DFT results

Calculations on tetragonal V₂H in #136 with r²SCANh yield a highest magnetic moment on any atom of 0.08 μB and a net magnetization of 0.12 T.
With r2SCAN meta-GGA, we obtain for trigonal Sc₈O₇ in #164 a compression modulus of 165 GPa.
With r²SCAN+rVV10, we obtain for trigonal Ag₂Sn in #164 a current spin polarisation (positive for majority spin) of 0.00 %, a root mean square Fermi velocity of 12.86 10⁵ m/s, a minimum plasma energy ħω_p over all directions of 7.25 eV, a ρ_0λ of 10.2 10⁻¹⁶ Ω m², a ρλ figure of merit along the optimum axis of 9.5 10⁻¹⁶ Ω m² and a ρλ along the worst axis of 12.0 10⁻¹⁶ Ω m².
Calculations on zinc-blende BAs (wavelength: 266, thickness: 1000, diameter: 30, bias: 2, gap: HSE06, bands: semilocal) with HSE06, with r²SCAN's spin-orbit correction yield a calculated absorber energy bandgap (E_g) in the photodiode of 1.75 eV.
Experiment gives TiO2 (rutile, P42/mnm) a mean surface energy of 2.2 J/m² (surface enthalpy). With r2SCAN meta-GGA, we obtain for the (010) alpha-PbO2-type TiO₂ surface an E_surf of 1.11 J/m².
Calculations on Al4C2SeS in I-4 with r2SCAN meta-GGA yield a calculated density of 3.19 g cm⁻³, an energy above the lowest-energy combination of other phases of 8 meV atom⁻¹ and a cohesive energy of 5.02 eV/atom.
Calculations on tetragonal HgHfV₂O₈ in #82 with r²SCAN+U yield a formation energy from the elements of -2.38 eV/atom.
As measured, Y2SiO5 (C2/c) has a formation enthalpy of -2868 kJ/mol (high-temperature drop solution calorimetry). Calculations on X2 phase Y₂SiO₅ with r2SCAN meta-GGA yield a formation energy from the elements of -3.66 eV/atom.
With r2SCAN meta-GGA, we obtain for orthorhombic ordered Ge₀.₇₅Si₀.₂₅O₂ in #71 a net magnetic moment μ of 0.00 μ_B/atom.
With r2SCAN meta-GGA, we obtain for rhombohedral GdLuO₃ in #161 (temperature: 300) (remark: without scattering by spins) a lattice thermal conductivity along the most conductive direction at room temperature (BTE, r2SCAN) of 11.43 W m⁻¹ K⁻¹, an average lattice thermal conductivity κ_L at room temperature without isotope scattering (Boltzmann transport equation, r2SCAN) of 10.96 W m⁻¹ K⁻¹, a r2SCAN-BTE κ_l ∥ a at room temperature of 11.43 W m⁻¹ K⁻¹, a lattice thermal conductivity along the b axis at room temperature (BTE, r2SCAN) of 11.43 W m⁻¹ K⁻¹ and a c-axis lattice thermal conductivity at room temperature from the Boltzmann transport equation with r2SCAN of 9.89 W m⁻¹ K⁻¹.
Calculations on monoclinic BONH₂ in #4 with HSE06+D3 yield a mean atomic volume of 8.3 Å3/atom.
Calculations on tetragonal Al₄Si₃O₁₂ in #122 (temperature: 300) with r2SCAN meta-GGA yield a c-axis lattice thermal conductivity at room temperature from the Boltzmann transport equation with r2SCAN of 16.22 W m⁻¹ K⁻¹.
With DD-RSH-CAM with spin-orbit coupling, we obtain for CdSiSb2 in I-42d an offset of the lowest direct gap above the band gap calculated with DD-RSH-CAM of 0.00 eV.
In the lab, AlSb (cubic) shows a smallest direct gap of 2.3 eV (4.2 K, at the Γ point). With HSE06 hybrid DFT, we obtain for monoclinic AlSb in #8 a calculated direct band gap of 1.42 eV.
With r2SCAN meta-GGA, we obtain for eta-Zr₃V₃O a modulus of elasticity in shear of 59 GPa and a tensile modulus of 154 GPa.
With HSE06, with r²SCAN's spin-orbit correction and a shift set by hand, we obtain for CdGaSbS in Pmn21 (wavelength: 530, thickness: 600, diameter: 10, bias: 0.5, gap: HSE06, bands: semilocal, shift: 0.37) (remark: with an input set by hand) a calculated absorber energy bandgap (E_g) in the photodiode of 1.32 eV.
Calculations on rhombohedral ZnGa₃Al₃ in #146 with r2SCAN meta-GGA yield a compression modulus of 75 GPa.
Calculations on Ba2InO3F in P4/nmm with HSE06 hybrid DFT yield a calculated direct band gap of 4.47 eV, a calculated density of 6.25 g cm⁻³ and an energy above the lowest-energy combination of other phases of -14 meV atom⁻¹.
With r²SCAN+U, we obtain for the (01-12) trigonal Ni₂Cr₂Ge₂O₉ surface in #165 an ionization potential (IP) of 5.90 eV.
With r2SCAN meta-GGA, we obtain for trigonal Li₂LaScMg₂Sb₄ in #164 a mean atomic volume of 26.7 Å3/atom.
Calculations on the (110) orthorhombic Ba₃Sc₂IrO₉ surface in #71 with r2SCAN meta-GGA (remark: may be polar) yield an E_surf of 1.24 J/m².
Calculations on rhombohedral Mg₂SnBi₄ in #160 with r2SCAN meta-GGA yield a net magnetic moment μ of 0.00 μ_B/atom.
Calculations on cubic Sr₂AlRhO₆ in #225 with r2SCAN meta-GGA yield a mean atomic volume of 11.3 Å3/atom.
With r²SCAN+U, we obtain for corundum-type Co₂O₃ a net magnetic moment μ of 0.00 μ_B/atom.